Simulation summary

* InAlO3 (P63/mmc), temperature: 300, grain: 20: GGA-PBEsol maximum directional κ_lat at T = 300 K from the phonon BTE with PBEsol force constants 28.41 W/mK, orientation-averaged κph at 300 K with all elements monoisotopic, from PBEsol Boltzmann transport 27.29 W/mK, PBEsol-BTE ratio of four-phonon to total scattering for heat-transporting modes at T = 300 K 3.1 %, MFP above which phonons contribute half of κL at 300 K from the Boltzmann transport equation with PBEsol 103.0 nm, a-axis lattice thermal conductivity at 300 K (BTE, PBEsol) 28.41 W/mK, b-axis lattice thermal conductivity κ_lat at 300 K (PBEsol, phonon BTE) 28.41 W/mK
* La3YS6 (R-3), temperature: 300: GGA-PBEsol maximum directional κ_lat at T = 300 K from the phonon BTE with PBEsol force constants 3.58 W/mK, orientation-averaged κph at 300 K with all elements monoisotopic, from PBEsol Boltzmann transport 3.32 W/mK, PBEsol-BTE ratio of four-phonon to total scattering for heat-transporting modes at T = 300 K 6.4 %, MFP above which phonons contribute half of κL at 300 K from the Boltzmann transport equation with PBEsol 62.9 nm, a-axis lattice thermal conductivity at 300 K (BTE, PBEsol) 3.58 W/mK, b-axis lattice thermal conductivity κ_lat at 300 K (PBEsol, phonon BTE) 3.58 W/mK
* langasite-type Ba3Ga3NbSi2O14, temperature: 300: GGA-PBEsol maximum directional κ_lat at T = 300 K from the phonon BTE with PBEsol force constants 2.98 W/mK, orientation-averaged κph at 300 K with all elements monoisotopic, from PBEsol Boltzmann transport 2.31 W/mK, PBEsol-BTE ratio of four-phonon to total scattering for heat-transporting modes at T = 300 K 9.8 %, MFP above which phonons contribute half of κL at 300 K from the Boltzmann transport equation with PBEsol 31.2 nm, a-axis lattice thermal conductivity at 300 K (BTE, PBEsol) 1.96 W/mK, b-axis lattice thermal conductivity κ_lat at 300 K (PBEsol, phonon BTE) 1.96 W/mK
* columbite-type CaNb2O6, temperature: 300: GGA-PBEsol maximum directional κ_lat at T = 300 K from the phonon BTE with PBEsol force constants 5.04 W/mK, orientation-averaged κph at 300 K with all elements monoisotopic, from PBEsol Boltzmann transport 3.53 W/mK, PBEsol-BTE ratio of four-phonon to total scattering for heat-transporting modes at T = 300 K 7.1 %, MFP above which phonons contribute half of κL at 300 K from the Boltzmann transport equation with PBEsol 16.6 nm, a-axis lattice thermal conductivity at 300 K (BTE, PBEsol) 2.74 W/mK, b-axis lattice thermal conductivity κ_lat at 300 K (PBEsol, phonon BTE) 2.67 W/mK
* β-NaFeO2-type MgSiN2, temperature: 300, grain: 1000: GGA-PBEsol maximum directional κ_lat at T = 300 K from the phonon BTE with PBEsol force constants 55.08 W/mK, orientation-averaged κph at 300 K with all elements monoisotopic, from PBEsol Boltzmann transport 54.80 W/mK, PBEsol-BTE ratio of four-phonon to total scattering for heat-transporting modes at T = 300 K 2.3 %, MFP above which phonons contribute half of κL at 300 K from the Boltzmann transport equation with PBEsol 195.1 nm, a-axis lattice thermal conductivity at 300 K (BTE, PBEsol) 48.03 W/mK, b-axis lattice thermal conductivity κ_lat at 300 K (PBEsol, phonon BTE) 55.08 W/mK [observed: thermal conductivity 23 W/(m K) (polycrystal, 300 K)]
* AgCd2GaTe4 (I-42m), temperature: 300: GGA-PBEsol maximum directional κ_lat at T = 300 K from the phonon BTE with PBEsol force constants 2.84 W/mK, orientation-averaged κph at 300 K with all elements monoisotopic, from PBEsol Boltzmann transport 2.84 W/mK, PBEsol-BTE ratio of four-phonon to total scattering for heat-transporting modes at T = 300 K 24.7 %, MFP above which phonons contribute half of κL at 300 K from the Boltzmann transport equation with PBEsol 111.2 nm, a-axis lattice thermal conductivity at 300 K (BTE, PBEsol) 2.84 W/mK, b-axis lattice thermal conductivity κ_lat at 300 K (PBEsol, phonon BTE) 2.84 W/mK
* BeZnSi2As4 (I-4), temperature: 300, grain: 20: GGA-PBEsol maximum directional κ_lat at T = 300 K from the phonon BTE with PBEsol force constants 36.56 W/mK, orientation-averaged κph at 300 K with all elements monoisotopic, from PBEsol Boltzmann transport 36.71 W/mK, PBEsol-BTE ratio of four-phonon to total scattering for heat-transporting modes at T = 300 K 10.1 %, MFP above which phonons contribute half of κL at 300 K from the Boltzmann transport equation with PBEsol 382.7 nm, a-axis lattice thermal conductivity at 300 K (BTE, PBEsol) 36.56 W/mK, b-axis lattice thermal conductivity κ_lat at 300 K (PBEsol, phonon BTE) 36.56 W/mK
* MgHg2Se3 (Imm2), temperature: 300: GGA-PBEsol (remark: without scattering by electrons) maximum directional κ_lat at T = 300 K from the phonon BTE with PBEsol force constants 1.24 W/mK, orientation-averaged κph at 300 K with all elements monoisotopic, from PBEsol Boltzmann transport 0.99 W/mK, a-axis lattice thermal conductivity at 300 K (BTE, PBEsol) 1.24 W/mK, b-axis lattice thermal conductivity κ_lat at 300 K (PBEsol, phonon BTE) 0.78 W/mK, lattice thermal conductivity κl parallel to c at T = 300 K from Boltzmann transport calculations with the PBEsol functional 0.93 W/mK
* Cd3Te2Se (Cc), temperature: 300: GGA-PBEsol maximum directional κ_lat at T = 300 K from the phonon BTE with PBEsol force constants 4.25 W/mK, orientation-averaged κph at 300 K with all elements monoisotopic, from PBEsol Boltzmann transport 4.09 W/mK, PBEsol-BTE ratio of four-phonon to total scattering for heat-transporting modes at T = 300 K 27.6 %, MFP above which phonons contribute half of κL at 300 K from the Boltzmann transport equation with PBEsol 236.5 nm, a-axis lattice thermal conductivity at 300 K (BTE, PBEsol) 4.21 W/mK, b-axis lattice thermal conductivity κ_lat at 300 K (PBEsol, phonon BTE) 3.81 W/mK
* half-Heusler TiPdSn, temperature: 300: GGA-PBEsol maximum directional κ_lat at T = 300 K from the phonon BTE with PBEsol force constants 15.87 W/mK, orientation-averaged κph at 300 K with all elements monoisotopic, from PBEsol Boltzmann transport 16.55 W/mK, PBEsol-BTE ratio of four-phonon to total scattering for heat-transporting modes at T = 300 K 5.1 %, MFP above which phonons contribute half of κL at 300 K from the Boltzmann transport equation with PBEsol 98.4 nm, a-axis lattice thermal conductivity at 300 K (BTE, PBEsol) 15.87 W/mK, b-axis lattice thermal conductivity κ_lat at 300 K (PBEsol, phonon BTE) 15.87 W/mK
* melilite-type Ba2ZnGe2O7, temperature: 300: GGA-PBEsol maximum directional κ_lat at T = 300 K from the phonon BTE with PBEsol force constants 2.00 W/mK, orientation-averaged κph at 300 K with all elements monoisotopic, from PBEsol Boltzmann transport 1.88 W/mK, PBEsol-BTE ratio of four-phonon to total scattering for heat-transporting modes at T = 300 K 14.9 %, MFP above which phonons contribute half of κL at 300 K from the Boltzmann transport equation with PBEsol 35.9 nm, a-axis lattice thermal conductivity at 300 K (BTE, PBEsol) 2.00 W/mK, b-axis lattice thermal conductivity κ_lat at 300 K (PBEsol, phonon BTE) 2.00 W/mK
* ilmenite-type MgSnO3 (R-3), temperature: 300, grain: 20: GGA-PBEsol maximum directional κ_lat at T = 300 K from the phonon BTE with PBEsol force constants 12.73 W/mK, orientation-averaged κph at 300 K with all elements monoisotopic, from PBEsol Boltzmann transport 12.70 W/mK, PBEsol-BTE ratio of four-phonon to total scattering for heat-transporting modes at T = 300 K 4.0 %, MFP above which phonons contribute half of κL at 300 K from the Boltzmann transport equation with PBEsol 87.0 nm, a-axis lattice thermal conductivity at 300 K (BTE, PBEsol) 12.73 W/mK, b-axis lattice thermal conductivity κ_lat at 300 K (PBEsol, phonon BTE) 12.73 W/mK [observed: MgSnO3 (phase not stated): thermal conductivity 0.0761 W/(cm K) (317.3 K, bulk density 5.18 g/cm3, water absorption 0.26%)]
* LiGaS2 (Pna21), temperature: 300: GGA-PBEsol maximum directional κ_lat at T = 300 K from the phonon BTE with PBEsol force constants 10.69 W/mK, orientation-averaged κph at 300 K with all elements monoisotopic, from PBEsol Boltzmann transport 9.71 W/mK, PBEsol-BTE ratio of four-phonon to total scattering for heat-transporting modes at T = 300 K 12.6 %, MFP above which phonons contribute half of κL at 300 K from the Boltzmann transport equation with PBEsol 84.0 nm, a-axis lattice thermal conductivity at 300 K (BTE, PBEsol) 9.20 W/mK, b-axis lattice thermal conductivity κ_lat at 300 K (PBEsol, phonon BTE) 8.73 W/mK [observed: thermal conductivity 9.11 W/(m K) (along b, at 296.7 K, by the laser flash method, on a single crystal)]
* cubic BP, temperature: 300: GGA-PBEsol maximum directional κ_lat at T = 300 K from the phonon BTE with PBEsol force constants 502.27 W/mK, orientation-averaged κph at 300 K with all elements monoisotopic, from PBEsol Boltzmann transport 562.41 W/mK, PBEsol-BTE ratio of four-phonon to total scattering for heat-transporting modes at T = 300 K 2.8 %, MFP above which phonons contribute half of κL at 300 K from the Boltzmann transport equation with PBEsol 642.1 nm, a-axis lattice thermal conductivity at 300 K (BTE, PBEsol) 502.27 W/mK, b-axis lattice thermal conductivity κ_lat at 300 K (PBEsol, phonon BTE) 502.27 W/mK [observed: thermal conductivity 4.6 W/(cm K) (zincblende)]
* chalcopyrite BeSiAs2 (I-42d), temperature: 300: GGA-PBEsol maximum directional κ_lat at T = 300 K from the phonon BTE with PBEsol force constants 115.66 W/mK, orientation-averaged κph at 300 K with all elements monoisotopic, from PBEsol Boltzmann transport 115.97 W/mK, PBEsol-BTE ratio of four-phonon to total scattering for heat-transporting modes at T = 300 K 15.7 %, MFP above which phonons contribute half of κL at 300 K from the Boltzmann transport equation with PBEsol 453.4 nm, a-axis lattice thermal conductivity at 300 K (BTE, PBEsol) 114.69 W/mK, b-axis lattice thermal conductivity κ_lat at 300 K (PBEsol, phonon BTE) 114.69 W/mK
* MgHgCd2Se4 (I-42m), temperature: 300: GGA-PBEsol maximum directional κ_lat at T = 300 K from the phonon BTE with PBEsol force constants 1.87 W/mK, orientation-averaged κph at 300 K with all elements monoisotopic, from PBEsol Boltzmann transport 1.85 W/mK, PBEsol-BTE ratio of four-phonon to total scattering for heat-transporting modes at T = 300 K 33.6 %, MFP above which phonons contribute half of κL at 300 K from the Boltzmann transport equation with PBEsol 97.8 nm, a-axis lattice thermal conductivity at 300 K (BTE, PBEsol) 1.87 W/mK, b-axis lattice thermal conductivity κ_lat at 300 K (PBEsol, phonon BTE) 1.87 W/mK